{"formula": "HfZrPd2Ge4", "sg": "P4mm", "xc": "r²SCAN+SOC", "calculated bandgap energy [eV]": 0.00}
{"formula": "Ti2Nb2C3N", "sg": "R-3m", "case": "(11-20) surface, 6.2 Å film", "xc": "HSE06 hybrid DFT", "electronic density of states near the Fermi level (within about 0.2 eV) [states/eV per atom]": 0.358}
{"formula": "SrAgBi", "sg": "F-43m", "case": "(110) surface, 12.5 Å thick layer", "xc": "DFT-LDA", "ionization potential [eV]": 3.89}
{"formula": "BaAu3Bi3", "sg": "P63/m", "case": "neutral Au vacancy, 28-atom cell", "xc": "DFT (PBEsol)", "electronic density of states near the Fermi level (within about 0.4 eV) [states/eV per atom]": 0.410}
{"formula": "Ti2Rh", "sg": "I4/mmm", "case": "(110) surface, 6.4 Å thick layer", "xc": "r2SCAN meta-GGA", "E_vac − EF [eV]": 4.17}
{"formula": "Ag12CuIn3", "sg": "P4/mmm", "case": "neutral V_Ag (site 1 of 5), simulation box of 32 atoms", "xc": "HISS", "electronic density of states near the Fermi level (within about 0.4 eV) [states/eV per atom]": 0.265}
{"formula": "Au12Ag3Ga", "sg": "P4/mmm", "xc": "r²SCAN+D3(BJ)+SOC", "electronic density of states near the Fermi level (within about 0.4 eV) [states/eV per atom]": 0.310}
{"formula": "FrZnI3", "sg": "Cmc21", "xc": "HSE06 hybrid DFT", "calculated bandgap energy [eV]": 4.11}
{"formula": "In3PAs2", "sg": "Pm", "experiment": "In3PAs2 (alloy, F-43m): band gap 0.7 eV (0 K, transmission edge and photoluminescence)", "xc": "HSE06 hybrid DFT", "calculated largest gap near EF [eV]": 0.671, "calculated energy gap between occupied and unoccupied states [eV]": 0.671}
{"formula": "Ti2MoP2", "sg": "P4/mbm", "xc": "HSE06 hybrid DFT", "single-crystal elastic constant C33 [GPa]": 309.6, "single-crystal elastic constant C44 [GPa]": 130.5, "Poisson's ratio (Voigt–Reuss–Hill average)": 0.249, "longitudinal wave speed cL in a polycrystal [km/s]": 7.612, "shear sound speed (polycrystalline) [km/s]": 4.397, "elastic-constant Debye temperature TD [K]": 605.3}
{"formula": "MgZn2-type BaMg2", "xc": "DFT (PBEsol)", "electronic density of states near the Fermi level (within about 0.4 eV) [states/eV per atom]": 0.843}
{"formula": "Y2In3Al3N8", "sg": "P-4", "case": "neutral Y vacancy (site 2 of 2), 32-atom cell", "xc": "BLYP", "net spin magnetic moment per cell [μ_B]": 3, "maximum local spin moment [μ_B]": 0.490}
{"formula": "TiTaWAl", "case": "(110)-oriented film, ~12 Å thick, outermost Al replaced by Ag", "xc": "r2SCAN meta-GGA", "E_vac − EF [eV]": 4.70}
{"formula": "Ti2Pt3", "sg": "Cmcm", "case": "(010) surface, 7.1 Å thick layer", "xc": "DFT (PBEsol)", "surface energy [J/m^2]": 1.74}
{"formula": "TiNb3C3", "sg": "R3m", "case": "(11-20) surface, 7.7 Å thick layer", "xc": "DFT (PBEsol)", "surface energy [J/m^2]": 3.43}
{"formula": "CaZrO3", "sg": "R3c", "case": "(11-20) surface, 11.3 Å thick layer", "xc": "DFT (PBEsol)", "EA [eV]": 2.09}
{"formula": "Sc3In2GaN6", "sg": "Pm", "case": "Cd substituting for Sc (site 3 of 3), 1 in 12", "xc": "r²SCAN+rVV10", "substitution energy [eV]": 6.38}
{"formula": "Pt2B", "sg": "P63/mmc", "case": "Li_Pt, doped with 25% lithium", "xc": "r2SCAN meta-GGA", "unit-cell edge length a [Å]": 3.060, "lattice parameter c [Å]": 9.615, "avg. dopant–NN distance (3 neighbors) [Å]": 2.425}
{"formula": "NbSe2Cl2", "sg": "P-1", "case": "2D form, layer count 1", "xc": "r²SCAN+D3(BJ)-ATM", "electron effective mass [m_0]": 1.38}
{"formula": "Sc3HfC2S2", "sg": "P3m1", "xc": "r2SCAN meta-GGA", "electronic density of states near the Fermi level (within about 0.2 eV) [states/eV per atom]": 0.257}
{"formula": "Al8PAs6Sb", "sg": "Pmm2", "xc": "HSE06 hybrid DFT", "calculated largest gap near EF [eV]": 1.618, "calculated energy gap between occupied and unoccupied states [eV]": 1.618}
{"formula": "MnAl12", "sg": "Im-3", "case": "Ga_Al, substitution level 1/24", "xc": "HSE06 hybrid DFT", "substitution energy [eV]": 0.07}
{"formula": "Ta4Nb2C5", "sg": "C2/m", "xc": "HSE06 hybrid DFT", "electronic density of states near the Fermi level (within about 0.4 eV) [states/eV per atom]": 0.288}
{"formula": "Fe5CoPt4", "sg": "Pmmm", "case": "(110) surface, 4.3 Å thick layer", "xc": "HSE06 hybrid DFT", "calculated bandgap energy [eV]": 0.00}